DFT results

delta-Pd2Al3 (P-3m1) by r²SCAN+rVV10 → formation energy -0.79 eV atom⁻¹
TlTe (R-3m) by r²SCAN+rVV10 → formation energy -0.11 eV atom⁻¹ [experiment: TlTe (I4/mcm): formation enthalpy -45 kJ/mol (at 298 K, by electromotive force measurements)]
HgHf (P4/mmm, tetragonal) by r2SCAN meta-GGA → formation energy -0.08 eV atom⁻¹
CuIrCaH6 (R3m, rhombohedral) by r2SCAN meta-GGA → formation energy -0.39 eV atom⁻¹
Mg2NCl (I-42d, tetragonal) by r2SCAN meta-GGA → formation energy -1.28 eV atom⁻¹
ZnNa2GeS4 (C2, monoclinic) by DFT (PBEsol) → formation energy -0.84 eV atom⁻¹
LaMgSiB3 (P4/mmm) by r2SCAN meta-GGA → formation energy -0.57 eV atom⁻¹
Th3Pt3Sb4 (I-43d) by r2SCAN meta-GGA → formation energy -1.27 eV atom⁻¹
AlNb3Zr2 (R-3m, rhombohedral) by r2SCAN meta-GGA → formation energy -0.15 eV atom⁻¹
ScRbTe2 (R-3m, rhombohedral) by r2SCAN meta-GGA → formation energy -1.47 eV atom⁻¹
GaAcO3 (Cm, monoclinic) by r²SCAN+rVV10 → formation energy -2.75 eV atom⁻¹
WHg2Te2O8 (C2/c, monoclinic) by HSE06 hybrid DFT → formation energy -1.14 eV atom⁻¹
Zn2Au2Sr3P4 (P-3m1, trigonal) by r²SCAN+rVV10 → formation energy -0.93 eV atom⁻¹
Li3Ca4RhN4 (Cmmm) by r2SCAN meta-GGA → formation energy -0.73 eV atom⁻¹
Y7C3OI6 (Pmma, orthorhombic) by r²SCAN+rVV10 → formation energy -1.49 eV atom⁻¹
RaSrSb (Pnma) by r²SCAN+rVV10 → formation energy -0.98 eV atom⁻¹